First-principles data

Heusler SnTiCo2 [Fm-3m, #225]; DFT (PBE); total magnetic moment per atom: 0.5 μ_B/atom [lab value: saturation moment per atom 0.49 μB (full Heusler)]
Cs2HgSe2 [Pbam]; vdW-DF3-opt2; formation energy per atom: -0.9 eV/atom
EuGa2Se4 [Fddd]; DFT (PBEsol); mean atomic volume: 25 Å3/atom [lab value: volume 26.18 Å³/atom (diffraction)]
skutterudite cobalt triarsenide; PBE+U; stiffness matrix element C33: 238 GPa; stiffness matrix element C44: 76.3 GPa; stiffness matrix element C66: 76.3 GPa
2-manganese tetraphosphide; r²SCAN+D4; total magnetic moment per atom: 0.0 μ_B/atom
cesium sulphate [Pnma, #62]; HSE06+D3; ω_max(Γ) with LO-TO splitting: 1190 cm^-1
Heusler SnMnNi2; DFT (PBEsol); spin magnetic moment of Ni: 0.24 Bohr magnetons; spin magnetic moment of Mn: 3.42 Bohr magnetons
β-Ag2Te [P21/c]; HSE06+D3; mean atomic volume: 22 Å3/atom [lab value: volume 22.56 Å³/atom (297 K, diffraction)]
cubic double perovskite strontium aluminum niobate; BLYP (remark: of the electrons alone, at long wavelengths); optical index n: 2.12; birefringence δ: 0.000
Rh2Si [Pnma, #62]; MS2; total magnetic moment per atom: 0.0 μ_B/atom
C1b SnPtMn; DFT (r2SCAN); total magnetic moment per atom: 1.3 μ_B/atom [lab value: saturation moment per atom 1.17 μB (ground state)]
Ag2In2GeSe6 [Cc]; AM05; mean atomic volume: 26 Å3/atom [lab value: volume 25.76 Å³/atom (diffraction)]